DFT results

When tetragonal Zn₅S₄Te in No. 119 ((001) biaxial strain, ε = +1.5%) is calculated with LAK, the hole eff. mass (directional harmonic avg.) is 0.502 m₀.
When monoclinic Ni₄Pt₃CoSi₈ in No. 8 (under uniaxial strain of -1.5% in the [001] direction) is calculated with SevenNet-0 (machine-learned potential), the strain energy is 0.791 meV per atom and the longitudinal stress in uniaxial tension (+) or compression (−) is -1.250 GPa.
When Au2CuSn3 in C2/m (-3.6% biaxial strain in the (100) plane) is calculated with PET-MAD-S 1.6 (machine-learned potential), the strain energy is 22.42 meV per atom and the mean in-plane normal stress in the tension-positive convention is -4.799 GPa.
We ran r²SCAN+rVV10+SOC on paraelectric TaLiO₃ (at p = 4 GPa) and found that its V/N is 10.3 Å³/atom. Measurements on TaLiO3 (R3c) at ambient pressure find a volume of 10.57 Å³/atom (293 K, diffraction).
We ran MACE-MPA-0 (machine-learned potential) on orthorhombic IrNbGe in No. 62 ((001) biaxial strain, ε = -0.75%) and found that its strain energy is 1.735 meV per atom and its mean in-plane normal stress in the tension-positive convention is -2.414 GPa.
We ran vdW-DF-C09 on trigonal Nb₂AlAsS₄ in No. 164 (remark: doubtful) and found that its electronic DOS in a window of about ±0.2 eV centered on the Fermi energy is 0.179 states/eV per atom.
We ran PBEsol on ZrAl3-type Pd₃Mn (FM state) and found that its calculated Eg is 0.00 eV.
When omega-WB₂ ((10-10) biaxial strain, ε = -2.4%) is calculated with r2SCAN, the V/N is 8.8 Å³/atom. As measured, unstrained WB2 (P63/mmc) has a volume of 8.91 Å³/atom (diffraction).
We ran PBEsol on CsLuC2O6 in C2/c (+1% uniaxial strain along [100]) and found that its V/N is 15.1 Å³/atom.
We ran r2SCAN on LaTaO4 in P-4m2 and found that its conduction-band effective mass is 0.85 m₀.
We ran PET-OMat-S (machine-learned potential) on orthorhombic BaK₂Si₄ in No. 46 and found that its V/N is 31.1 Å³/atom.
We ran LDA on trigonal GeC in No. 156 ((0001) biaxial strain, ε = -1.5%) and found that its hole eff. mass (directional harmonic avg.) is 0.495 m₀.
We ran BLYP on tetragonal NbAlO₄ in No. 113 and found that its calculated minimum direct band gap is 2.771 eV.
When NaKNb2O6 in R3 is calculated with PBEsol (remark: doubtful), the hole eff. mass (directional harmonic avg.) is 1.835 m₀.
When CdTe in P63mc is calculated with HSE06@PBE, the calculated minimum direct band gap is 1.516 eV. Experimentally, CdTe (cubic, F-43m) has a band gap of 1.44 eV (direct).
When cubic TiZrBa₂O₆ in No. 225 is calculated with PBE0, the calculated minimum direct band gap is 4.502 eV.
When Cu2Se in Pn-3m is calculated with HSE06, the calculated Eg is 2.99 eV. Experiment gives Cu2Se (phase not stated) a band gap of 1.4 eV.
We ran r2SCAN on rhombohedral Nb₂LiKO₆ in No. 160 (R3m ordered phase, 20% dissimilar pairs) and found that its V/N is 14.4 Å³/atom.
When monoclinic Al₃GaS₆ in No. 8 is calculated with HSE06@PBE, the calculated minimum direct band gap is 2.769 eV.
When ilmenite-type SnZnO₃ ((0001) biaxial strain, ε = +1%) is calculated with PBE, the strain energy is 2.345 meV per atom and the mean in-plane normal stress in the tension-positive convention is 3.090 GPa.
When hexagonal Cr₅TaN₆ in No. 187 ((0001) biaxial strain, ε = +3%) is calculated with MACE-MPA-0 (machine-learned potential), the strain energy is 21.55 meV per atom and the mean in-plane normal stress in the tension-positive convention is 12.96 GPa.
We ran GFN1-xTB (tight binding) on hexagonal SnGe₃ in No. 187 ((0001) biaxial strain, ε = +1%) and found that its V/N is 26.7 Å³/atom.
We ran rev-vdW-DF2 on NaCl-type InSe and found that its E_form is -0.47 eV per atom. As measured, InSe (phase not stated) has a formation enthalpy of -28.2 kcal/mol (298 K, combustion calorimetry).
When rhombohedral AlNaSSe in No. 160 (fixed AgAlSSe cell) is calculated with LDA, the mean nearest-neighbor separation is 2.271 Å and the average distance from the Na site to its 4 nearest neighbors is 2.487 Å.
When monoclinic CdGeI₄ in No. 6 (under uniaxial strain of -1.5% in the [010] direction) is calculated with PBEsol+D3(BJ), the calculated Eg is 1.67 eV.
We ran PBE+D3(BJ) on trigonal Mo₄Se₅Te₃ in No. 156 and found that its V/N is 21.3 Å³/atom.
We ran LDA on hexagonal AlB₂N₂P in No. 187 (at p = 3 GPa) and found that its V/N is 11.7 Å³/atom.
We ran PET-OMAD-S (machine-learned potential) on monoclinic Bi₃Pt₂Sb in No. 4 and found that its E_form is -0.30 eV per atom.
When cubic ZnCu₂Zr₃ in No. 227 is calculated with PBEsol, the electronic DOS in a window of about ±0.4 eV centered on the Fermi energy is 1.004 states/eV per atom.
We ran PBE+D3(BJ) on hexagonal TaBiSe₄ in No. 187 (+3% biaxial (0001) strain at constant perpendicular cell length) and found that its electronic DOS in a window of about ±0.2 eV centered on the Fermi energy is 0.804 states/eV per atom, its strain energy is 16.95 meV per atom and its mean in-plane normal stress in the tension-positive convention is 3.705 GPa.
When rhombohedral Hf₂SrBaO₆ in No. 160 is calculated with LDA (remark: doubtful), the hole eff. mass (directional harmonic avg.) is 1.307 m₀.
When Si2N2O in Cmc21 (+1% biaxial strain in the (100) plane) is calculated with CHGNet 0.3.0 (machine-learned potential), the strain energy is 2.013 meV per atom and the mean in-plane normal stress in the tension-positive convention is 2.759 GPa.